DFT results

Zn2Eu2P3(111) (C2/m) by r2SCAN+rVV10 -> vacuum work function 2.55 eV
ThWSi2 (Pnma) by r2SCAN+rVV10 -> calculated electronic band gap 0.00 eV
Pd3GeP16F48 (R3m) by r2SCAN+rVV10 -> density 2.64 g/cm³, energy above the convex hull of competing phases 80 meV/atom, cohesion energy 4.10 eV per atom
CuGa3As2Te2 (P-4m2) by r2SCAN+rVV10 -> density 5.70 g/cm³, energy above the convex hull of competing phases 16 meV/atom, cohesion energy 3.40 eV per atom
WBi6O12 (R-3) by r2SCAN+rVV10 -> direction-averaged CLTE at 300 K (full QHA with r2SCAN) 9.3 ppm/K, percentage of the positive CTE contribution offset by negative-Grüneisen modes at 300 K (r2SCAN) 2 %, min. directional CLTE (r2SCAN, 300 K) 6.2 ppm/K, largest principal thermal expansion coefficient at 300 K calculated with r2SCAN 13.1 ppm/K
HoMnO3 (Pnma) by r2SCAN+rVV10 -> CB to CB+1 separation ΔE at the CBM k-point 0.93 eV, smallest separation ΔE_min to the next band for near-edge hole states 0.16 eV, hole effective mass in the lightest direction 1.97 m₀, hole effective mass in the heaviest direction 2.29 m₀, splitting between the spin-up and spin-down valence band maxima 0.00 eV, energy separation between the highest and second-highest valence bands at the VBM k-point 0.58 eV
Al5C3N (P63mc) by r²SCAN -> atomic volume 11.3 A^3/atom [experimental value: volume = 11.22 Å³/atom (diffraction)]
Er3CuAl3Ge2 (P-62m) by r²SCAN -> formation energy per atom -0.73 eV per atom
Bi2FeGaO6 (P1) by r2SCAN+U -> shear modulus 46 GPa, Young's modulus (Y) 116 GPa
ZnNi7Ca2P3 (I-4m2) by HSE06 -> calculated electronic band gap 0.00 eV
AgBaTeF (P4/nmm) by HSE06 (remark: or more) -> maximum effective mass of holes over all directions with the HSE06 hybrid functional 50 m₀
As4Se3 (Pnma) by r2SCAN+rVV10 -> formation energy per atom -0.08 eV per atom
V3C (Cmcm) by r²SCAN -> bulk modulus B0 259 GPa
Ti2SrO5 (Cmcm) by r²SCAN -> electronic contribution to the dielectric constant from r2SCAN 5.22
Fe4MnVSi2 (P4/mmm) by r²SCAN -> largest site-resolved magnetic moment 2.70 μ_B, μ_0M_s 0.00 T, absolute value of the spin polarization at EF 0.00 %, energy by which FM order is favored over the best competing order -17 meV per magnetic atom
Zr5Ge3 (P63/mcm) by r²SCAN -> density 7.05 g/cm³, energy above the convex hull of competing phases -13 meV/atom, cohesion energy 5.89 eV per atom, DOS at EF 0.42 per eV per atom [experimental value: density = 7.29 g/cm³ (Mn5Si3 type, x-ray density)]
Pd2Cu (I4/mmm) by r²SCAN -> shear modulus 55 GPa, Young's modulus (Y) 150 GPa
CaNi2Hg (Pmma) by r²SCAN -> atomic volume 17.6 A^3/atom
CuAg2GeSe4 (I-42m), neutral vacancy on the Ag sublattice by r2SCAN+rVV10 -> M_tot(with vacancy) − M_tot(pristine) 0.00 μ_B
Ag3InGa2Se6 (I-4) by HSE06+D3 -> magnetic moment per atom 0.00 μB per atom
Ti8ON3 (C2/m), interstitial C atom by r²SCAN -> binding energy (BE) of one additional C atom 1.63 eV, partial atomic volume of a single added C atom 3.5 Å³, ΔM_tot of the cell on adding one C atom 0.00 μ_B
KGaGeS4 (P21) by r²SCAN -> formation energy per atom -0.92 eV per atom
EuRb2F5 (Pnma) by r²SCAN -> elongation of the Wulff polyhedron 1.12, particle flatness (Wulff model) 1.06, fractional area of the dominant set of symmetry-equivalent faces on the Wulff polyhedron 33 %, area-weighted mean surface energy from the Wulff construction 0.359 J/m^2, formation energy of a 5-nanometer particle -3.448 eV per atom, equilibrium crystal shape (ECS) sphericity Ψ 0.94
PdBaGe2 (Cmcm) by r²SCAN -> atomic volume 23.6 A^3/atom